Calculated properties

Experiment gives Cu2O2Pb (C2/c) a band gap of 1.7 eV (powder, optical measurement). DD-RSH-CAM with spin-orbit coupling gives Cu2O2Pb (space group C2/c) (at the r2SCAN geometry) a calculated band gap of 1.8 eV. As measured, Ga2HgSe4 (I-4) has a band gap of 1.95 eV (single crystal, photoelectric measurements). revPBE gives defect chalcopyrite Ga2HgSe4 a calculated band gap of 0.9 eV. Measurements on H3O6RbSe2 (P212121) find an optical gap of 4.84 eV (single crystal, 293 K, optical absorption edge). r2SCANh predicts that H3O6RbSe2 (space group P2_12_12_1) has a calculated band gap of 5.5 eV. In experiments on AlSb (F-43m), the band gap is 1.63 eV (300 K). B3LYP gives zinc blende AlSb a calculated band gap of 2.2 eV. vdW-DF2 predicts that As2Mn2Sr (space group P-3m1) has a calculated band gap of 0.1 eV. vdW-DF2 gives portlandite CaH2O2 a calculated band gap of 4.0 eV. HSE06 hybrid DFT gives double perovskite Ba2MgO6W a calculated band gap of 4.4 eV. When BrIn (Cmcm) is measured, the band gap is 2.13 eV (single crystal, 2 K, wavelength-modulated absorption). HSE06+D3 predicts that BrIn (space group Cmcm) has a calculated band gap of 1.2 eV. r2SCANh predicts that Cr2O8Sr3 (space group R-3m) has a calculated band gap of 1.5 eV. In the lab, NY (Fm-3m) shows a band gap of 1.5 eV. r2SCANh predicts that B1 NY (at the r2SCAN geometry) has a calculated band gap of 1.1 eV. When CsIO3 (R3m) is measured, the band gap is 4.2 eV (powder). B3LYP predicts that CsIO3 (space group R3m) has a calculated band gap of 5.0 eV. CAM-B3LYP predicts that BrCsI2Pb (space group Pnma) (lattice parameters and atomic positions from r2SCAN+rVV10) has a calculated band gap of 4.7 eV.